1. Ba3SiI2 in Fddd: HSE06 calculated minimum direct band gap 0.64 eV
2. Sr3SiO in Pnma: HSE06 calculated minimum direct band gap 0.76 eV [experimental value: band gap 0.84 eV (powder, diffuse reflectance)]
3. Tb3CuSnS7 in P6_3: HSE06 (remark: 4f levels left out) calculated minimum direct band gap 2.56 eV
4. Li3BP2O8 in P-1: HSE06 calculated minimum direct band gap 8.28 eV
5. ScAsO3 in R3c: HSE06 calculated minimum direct band gap 2.24 eV
6. BaGdCuTe3 in Cmcm: HSE06 calculated minimum direct band gap 1.49 eV
7. chalcopyrite CuAlTe2: HSE06+D3 calculated minimum direct band gap 2.26 eV, calculated band gap including spin-orbit coupling 2.05 eV, theoretical density 5.46 g/cm3, decomposition energy ΔE_d (compound minus competing phases) -46 meV per atom [experimental value: band gap 2.06 eV (approximate), band gap 2.06 eV, density 5.5 g/cm³ (chalcopyrite)]
8. Te2O5 in P2_1: HSE06 calculated minimum direct band gap 3.50 eV
9. B in Pnnm: HSE06 calculated minimum direct band gap 2.39 eV [experimental value: band gap 2.1 eV (γ (orthorhombic))]
10. wurtzite ZnTe in P6_3mc: HSE06+D3 calculated minimum direct band gap 2.46 eV, calculated band gap including spin-orbit coupling 2.14 eV, theoretical density 5.81 g/cm3, decomposition energy ΔE_d (compound minus competing phases) 7 meV per atom [experimental value: ZnTe (P63mc): band gap 2.3 eV (nanostructure, micro-photoluminescence of single nanowires at room temperature); ZnTe (zincblende, F-43m): density 5.636 g/cm³]
11. Mg2SeS in P-4m2: HSE06 calculated minimum direct band gap 3.86 eV, calculated band gap including spin-orbit coupling 3.75 eV
12. Rb2B2Se7 in C2/c: HSE06 calculated minimum direct band gap 2.89 eV
13. ordered In0.5Ga0.5N in I-42d: HSE06 calculated minimum direct band gap 1.53 eV, theoretical density 6.65 g/cm3, decomposition energy ΔE_d (compound minus competing phases) 73 meV per atom [experimental value: In0.5Ga0.5N (alloy, wurtzite, P63mc): band gap 1.75 eV (film, 295 K, optical absorption)]
14. Ba3AlSb3 in Cmce: HSE06 calculated minimum direct band gap 1.00 eV
15. NaCaBN2 in I-4m2: HSE06 calculated minimum direct band gap 3.25 eV
16. LiC3O3N3H3Cl in R3m: HSE06 calculated minimum direct band gap 6.45 eV